Simulation summary

| Formula | Symmetry | Theory | Average volume per atom [Å^3/atom] | experiment |
|---|---|---|---|---|
| C54 TiSi2 | Fddd | GGA-PBE | 14.2 | volume 14.14 Å³/atom (diffraction) |
| tetragonal NiRuAl2 intermetallic | P4/mmm, #123 | GGA-PBEsol | 12.5 | - |
| orthorhombic Ga2Al4SbPAs4 | C222, #21 | MACE-MPA-0 (machine-learned potential) | 23.9 | - |
| rhombohedral SnHfO3 (tin hafnium oxide) | R-3, #148 | rev-vdW-DF2 | 17.2 | - |